| Formula | Symmetry | System | Theory | Remark | Calculated bandgap [eV] | experimental value |
|---|---|---|---|---|---|---|
| C₆H₇N₃O₃ | P2₁/c | +0.8% (001) biaxial strain | RS-DDH | - | 5.83 | - |
| Cd4Zn6TeS3Se6 | Pm | - | HSE06 | - | 1.83 | - |
| FeNi₉Cu₂ | P4/mmm | uniaxial strain ∥ [001]: -2.4% | r2SCAN | - | 0.00 | - |
| SnGeSSe3 | P21/m | +4.5% biaxial strain in the (100) plane | B1WC | doubtful | 0.88 | - |
| RuCuZn₂ | Pm3̄m | - | PBEsol | - | 0.00 | - |
| ordered Ga₀.₅Al₀.₅As₀.₂₅Sb₀.₇₅ | C2 | - | HSE06 | - | 1.30 | - |
| α-titanium | - | - | WC | - | 0.00 | band gap 0 eV (a metal, no gap) |
| HgCdSeTe | Fmm2 | - | LDA | - | 0.00 | - |
| Li2SnF6 | P321 | -1% biaxial strain in the (10-10) plane | evGW0@r2SCAN | doubtful: the cell may not be fully relaxed | 10.70 | - |
| KTlO | C2/m | uniaxial strain ∥ [010]: -1.2% | DD-PBE0 | - | 2.16 | - |
| Ti₄Ge₂SnPb | P2/m | - | r2SCAN+SOC | - | 0.00 | - |
| Ca₂Pd₆Ga | C2/m | uniaxial strain ∥ [100]: +2% | PBEsol | - | 0.00 | - |
| ScGaNb2O8 | P-1 | +1.5% biaxial strain in the (010) plane | HSE06 | - | 4.72 | - |
| WPtNi₄Si₆ | P4mm | - | HSEsol | - | 0.00 | - |
| Mg₂La₂Pt₃ | R3̄m | - | r2SCAN | - | 0.00 | - |
| Sr2CaSe3 | Cmcm | +3.38% shear strain between [001] and [010] | r2SCAN | - | 2.14 | - |
| ordered In₀.₇₅Ga₀.₂₅Te₀.₂₅S₀.₇₅ | Pm | -1% (001) biaxial strain | vdW-DF-cx | - | 0.98 | - |
| MnRu2Co3 | C2/m | - | PBEsol | doubtful | 0.00 | - |
| EuZnSbF | P4/nmm | shear strain of +1.5% between the [001] and [100] directions | v2-sregTM | - | 0.00 | - |
| BaCaMnO₄ | I4mm | uniaxial strain ∥ [001]: +1% | HSE06 | - | 2.16 | - |
| C₃H₁₂GaN | R3m | pressurized to 4 GPa | HSE06+D3 | - | 6.70 | - |
| Nb₂PtAg₃ | Pmm2 | - | SCAN | - | 0.00 | - |
| Ti₂InTe₄ | P2/m | constrained to the Zr₂InTe₄ lattice | HISS | - | 0.00 | - |
| Ba₃NiO₄ | R3̄c | - | PBEsol+DMFT | - | 2.76 | - |
| C6H8O2 | C2/c | at 8 GPa | HSE06+D3(BJ) | - | 2.97 | - |
| Ni₄AgSe₈ | F4̄3m | uniaxial strain ∥ [111]: +0.8% | r2SCAN+rVV10 | - | 0.00 | - |
| chalcopyrite cadmium silicon arsenide | - | - | PBEsol | - | 0.59 | band gap 1.6 eV |
| Sb₂STe₂ | P2/m | uniaxial strain ∥ [010]: -2% | B3PW91 | - | 0.94 | - |
| In5As3S3 | Pmm2 | - | HSE06 | - | 1.07 | - |
| zinc zirconate | I4/mcm | - | BLYP | - | 0.69 | - |
| SrAuAs | P6̄m2 | -1.2% (0001) biaxial strain | PBEsol | - | 0.00 | - |
| YInCu₂Te₄ | P2/m | - | HSE06 | - | 0.57 | - |